DFT results

Formula & Symmetry & Case & Functional & Result & expt. \\
\hline
Ga$_{2}$SSe$_{2}$ & C2/m, monoclinic & - & r2SCAN & direction-averaged hole mass m$_{h}$ (harmonic mean) 0.536 mₑ & - \\
zircon-type CrLuO$_{4}$ & - & spins ferromagnetic & r2SCAN & average volume per atom 12.7 Å³/atom & CrLuO4 (I41/amd): volume = 12.76 Å³/atom (diffraction) \\
Co$_{3}$CuRu$_{3}$ & R3m, rhombohedral & - & PBEsol & magnetic moment per atom 0.49 μ_B/atom & - \\
inverse perovskite Sr$_{3}$GeO & Pnma, orthorhombic & - & GLLB-SC & theoretical VBM–CBM gap 1.26 eV & - \\